Simulation summary

Na2Pb7 (space group P-3m1) by GGA-PBEsol => calculated band gap 0.0 eV
zincblende gallium monophosphide (space group F-43m) by revPBE+D3(BJ) => calculated band gap 1.7 eV [experimental value: band gap 2.3 eV (p-type)]
Bi3SbTe6 (space group Cm), nanosheet, 2 layers by LDA => calculated band gap 0.5 eV
BaAgAs (space group P6_3/mmc), (11-20) face, 6.8 Å film by r²SCAN => calculated band gap 0.2 eV
O1-nickel(IV) oxide (space group P-3m1) by GGA-PBE => calculated band gap 0.8 eV
ordered GaP0.4As0.6 (space group Imm2), (100) face, 7.9 Å film by HSE06@PBE => calculated band gap 1.8 eV [experimental value: bulk GaP0.4As0.6 (alloy, F-43m): band gap 1.91 eV (300 K)]
rutile molybdenum(IV) oxide (space group P4_2/mnm), (100) face, 11.7 Å film by GGA-PBEsol => calculated band gap 0.0 eV
Bi4S4I3Cl (space group Pm) by GLLB-SC => calculated band gap 3.0 eV